DFT results

SnCu2Ag (space group #25) was studied in PBEsol, where its lattice constant a equals 4.416 Å, its lattice constant b equals 5.593 Å, its lattice constant c equals 4.989 Å, its density equals 9.532 g/cm³ and its mean distance to the nearest neighbour equals 2.718 Å.

When LiH (Fm-3m) is measured, a = 4.083 Å (fcc) and the density is 0.775 g/cm³ (fcc). NaCl-type lithium hydride was studied in PBEsol, where its lattice constant a equals 3.981 Å, its density equals 0.837 g/cm³, its mean distance to the nearest neighbour equals 1.990 Å, its shortest distance from H to its first shell of neighbours equals 1.990 Å and its longest distance from H to its first shell of neighbours equals 1.990 Å.

Within PBEsol, HfTiN2 (space group P4/mmm) is found to have a lattice constant a of 3.095 Å, a lattice constant c of 4.362 Å, a density of 10.11 g/cm³, a mean distance to the nearest neighbour of 2.181 Å, a shortest distance from Hf to its first shell of neighbours of 2.181 Å and a longest distance from Hf to its first shell of neighbours of 2.188 Å.

Within PBE, SnSi3CGe3 (space group #8) (-2.25% biaxial strain in the (001) plane) is found to have a lattice constant a of 7.573 Å, a lattice constant b of 7.507 Å, a lattice constant c of 6.578 Å, a density of 4.638 g/cm³, a mean distance to the nearest neighbour of 2.144 Å and a shortest distance from Ge to its first shell of neighbours of 2.374 Å.

Within PBE, Co2Ni3CuAl6 (space group Cm) (-1.5% uniaxial strain along [001]) is found to have a lattice constant a of 12.12 Å, a lattice constant b of 4.126 Å, a lattice constant c of 6.968 Å, a density of 5.959 g/cm³, a mean distance to the nearest neighbour of 2.461 Å and a shortest distance from Cu to its first shell of neighbours of 2.479 Å.

Within PBEsol, SnC (space group P63mc) (-0.8% uniaxial strain along [1-100]) is found to have a lattice constant a of 3.532 Å, a lattice constant c of 11.62 Å, a density of 6.877 g/cm³, a mean distance to the nearest neighbour of 2.168 Å, a shortest distance from C to its first shell of neighbours of 2.167 Å and a longest distance from C to its first shell of neighbours of 2.180 Å.

Within PBE, Au3Li (space group #139) (+2.25% biaxial strain in the (001) plane) is found to have a lattice constant a of 4.098 Å, a lattice constant c of 8.139 Å, a density of 14.53 g/cm³, a mean distance to the nearest neighbour of 2.888 Å, a shortest distance from Au to its first shell of neighbours of 2.888 Å and a longest distance from Au to its first shell of neighbours of 2.898 Å.

CdFe4Mn2Ge (space group #166) was studied in PBE, where its lattice constant a equals 4.138 Å, its lattice constant c equals 20.54 Å, its density equals 8.478 g/cm³ and its mean distance to the nearest neighbour equals 2.461 Å.

Within PBEsol, TiVO4 (space group Pc) is found to have a lattice constant a of 5.415 Å, a lattice constant b of 4.562 Å, a lattice constant c of 5.399 Å, a density of 4.479 g/cm³, a mean distance to the nearest neighbour of 1.854 Å and a β of the conventional cell of 115.2 °.

Within PBE, Sn5Sb (space group #8) is found to have a lattice constant a of 6.730 Å, a lattice constant b of 6.040 Å, a lattice constant c of 8.716 Å, a density of 6.910 g/cm³, a mean distance to the nearest neighbour of 3.077 Å and a β of the conventional cell of 104.0 °.

Al13Co4Si4 (space group #216) was studied in PBE, where its lattice constant a equals 10.77 Å.

Ir3RuO8 (space group #148) was studied in PBE, where its lattice constant a equals 6.951 Å, its lattice constant c equals 8.505 Å, its density equals 11.28 g/cm³, its mean distance to the nearest neighbour equals 2.005 Å, its shortest distance from O to its first shell of neighbours equals 2.001 Å and its longest distance from O to its first shell of neighbours equals 2.019 Å.

Within rev-vdW-DF2, FeNbS4 (space group P-6m2) (+3% biaxial strain in the (0001) plane) is found to have a lattice constant a of 3.343 Å, a lattice constant c of 11.40 Å, a density of 4.170 g/cm³, a mean distance to the nearest neighbour of 2.398 Å, a shortest distance from S to its first shell of neighbours of 2.315 Å and a longest distance from S to its first shell of neighbours of 2.481 Å.

Within PBEsol, Ba4Ti3O10 (space group Cmce) is found to have a lattice constant a of 5.646 Å, a lattice constant b of 5.651 Å, a lattice constant c of 29.14 Å, a density of 6.092 g/cm³, a mean distance to the nearest neighbour of 2.135 Å and a shortest distance from Ba to its first shell of neighbours of 2.723 Å.

GaInY2O6 (space group #146) (at 4 GPa) was studied in r2SCAN, where its lattice constant a equals 5.485 Å, its lattice constant c equals 14.44 Å, its density equals 6.070 g/cm³, its mean distance to the nearest neighbour equals 2.062 Å, its shortest distance from O to its first shell of neighbours equals 1.988 Å and its longest distance from O to its first shell of neighbours equals 2.369 Å.

Pd2Au3Cu2Si3 (space group P2/m) (-0.8% uniaxial strain along [010]) was studied in PBEsol, where its lattice constant a equals 5.859 Å, its lattice constant b equals 2.814 Å, its lattice constant c equals 9.495 Å, its density equals 11.12 g/cm³, its mean distance to the nearest neighbour equals 2.460 Å and its shortest distance from Cu to its first shell of neighbours equals 2.371 Å.

NiCo4Y (space group #187) was studied in PBE, where its lattice constant a equals 4.899 Å, its lattice constant c equals 3.959 Å, its density equals 7.735 g/cm³, its mean distance to the nearest neighbour equals 2.498 Å, its shortest distance from Y to its first shell of neighbours equals 2.829 Å and its longest distance from Y to its first shell of neighbours equals 3.149 Å.

Ni2CoMnB2 (space group #42) was studied in PBEsol, where its lattice constant a equals 4.127 Å, its lattice constant b equals 7.165 Å, its lattice constant c equals 6.944 Å, its density equals 8.181 g/cm³ and its mean distance to the nearest neighbour equals 2.104 Å.

Within PBE, CrHf5Sb9 (space group #85) is found to have a lattice constant a of 9.050 Å and a lattice constant c of 8.604 Å.

As measured, TiO2 (C2/m) has a = 12.179, b = 3.741, c = 6.525 Å (powder, diffraction, on the paper's own axes). As measured, TiO2 (TiO2(B), monoclinic, C2/m) at ambient pressure has a density of 3.73 g/cm³. TiO2(B) (space group C2/m) (at 2 GPa) was studied in PBE, where its lattice constant a equals 12.23 Å, its lattice constant b equals 3.744 Å, its lattice constant c equals 6.598 Å, its density equals 3.674 g/cm³, its mean distance to the nearest neighbour equals 1.856 Å and its shortest distance from O to its first shell of neighbours equals 1.769 Å.

Mn5Sr4As5 (space group #38) was studied in PBE, where its lattice constant a equals 8.542 Å, its lattice constant b equals 4.244 Å and its lattice constant c equals 35.73 Å.

In experiments on MoS2 (3R, R3m) at ambient pressure, the density is 5.0098 g/cm³ (single crystal). In experiments on MoS2 (rhombohedral, R3m) at ambient pressure, a = 3.16, c = 18.45 Å. 3R-molybdenum disulfide (space group #160) (at 0.5 GPa) was studied in PBE+D3(BJ), where its lattice constant a equals 3.148 Å, its lattice constant c equals 17.83 Å, its density equals 5.212 g/cm³, its mean distance to the nearest neighbour equals 2.397 Å, its shortest distance from S to its first shell of neighbours equals 2.396 Å and its longest distance from S to its first shell of neighbours equals 2.398 Å.

Hf2ZrSnO8 (space group Cmmm) (at 1.5 GPa) was studied in PBE, where its lattice constant a equals 6.848 Å, its lattice constant b equals 6.878 Å, its lattice constant c equals 6.470 Å, its density equals 7.574 g/cm³, its mean distance to the nearest neighbour equals 2.091 Å and its shortest distance from Zr to its first shell of neighbours equals 2.105 Å.

Within PBE, a sheet of Hf2ZrS2Se4 is found to have a lattice constant a of 3.742 Å, a lattice constant b of 19.43 Å, a mean distance to the nearest neighbour of 2.612 Å, a height between the outermost atoms of 3.240 Å, a shortest distance from Hf to its first shell of neighbours of 2.540 Å and a longest distance from Hf to its first shell of neighbours of 2.705 Å.

Experimentally, unstrained ScAlO3 (perovskite, Pnma) has a density of 4.28 g/cm³. Within PBEsol, ScAlO3 (space group R32) (+0.75% biaxial strain in the (11-20) plane) is found to have a lattice constant a of 5.085 Å, a lattice constant c of 13.67 Å, a density of 3.930 g/cm³, a mean distance to the nearest neighbour of 1.957 Å, a shortest distance from O to its first shell of neighbours of 1.907 Å and a longest distance from O to its first shell of neighbours of 2.016 Å.

Within PBE, TaMoPt4Si6 (space group Pm) (+1.6% uniaxial strain along [001]) is found to have a lattice constant a of 5.523 Å, a lattice constant b of 3.528 Å, a lattice constant c of 9.441 Å, a density of 11.06 g/cm³, a mean distance to the nearest neighbour of 2.466 Å and a shortest distance from Ta to its first shell of neighbours of 2.588 Å.

Within PBE, Co3Fe (space group #123) is found to have a lattice constant a of 2.509 Å, a lattice constant c of 7.136 Å, a density of 8.600 g/cm³, a mean distance to the nearest neighbour of 2.485 Å, a shortest distance from Fe to its first shell of neighbours of 2.509 Å and a longest distance from Fe to its first shell of neighbours of 2.556 Å.

ZnSiN2 (zinc silicon nitride) (space group #187) was studied in PBE+D3(BJ), where its lattice constant a equals 3.137 Å, its lattice constant c equals 5.404 Å, its density equals 4.381 g/cm³ and its mean distance to the nearest neighbour equals 1.811 Å.

Within PBEsol, Pt5NiSi3 (space group Amm2) (-3% biaxial strain in the (001) plane) is found to have a lattice constant a of 3.380 Å, a lattice constant b of 10.93 Å, a lattice constant c of 6.733 Å, a density of 14.94 g/cm³, a mean distance to the nearest neighbour of 2.400 Å and a shortest distance from Si to its first shell of neighbours of 2.318 Å.

When LaFeO3 (orthorhombic perovskite, Pbnm, Pnma) at ambient pressure is measured, the density is 6.705 g/cm³ (powder, XRD Rietveld refinement). cubic lanthanum ferrite (space group #221) (at 7.5 GPa) was studied in PBE (remark: doubtful: the k-mesh, or the interpolation on it, may be too coarse), where its lattice constant a equals 3.820 Å, its density equals 7.231 g/cm³, its mean distance to the nearest neighbour equals 2.068 Å, its shortest distance from O to its first shell of neighbours equals 1.910 Å, its longest distance from O to its first shell of neighbours equals 1.910 Å and its change in volume equals -4.579 %.

Within PBE, HgSnSTe (space group P4/mmm) (at 1.5 GPa) is found to have a lattice constant a of 4.114 Å, a lattice constant c of 6.268 Å, a density of 7.495 g/cm³, a mean distance to the nearest neighbour of 2.909 Å and a mean distance from the Sn site to its 6 nearest neighbours of 2.984 Å.

NiCoFe (space group #156) was studied in PBE, where its lattice constant a equals 2.499 Å, its lattice constant c equals 6.194 Å, its density equals 8.600 g/cm³, its mean distance to the nearest neighbour equals 2.499 Å, its shortest distance from Ni to its first shell of neighbours equals 2.499 Å and its longest distance from Ni to its first shell of neighbours equals 2.515 Å.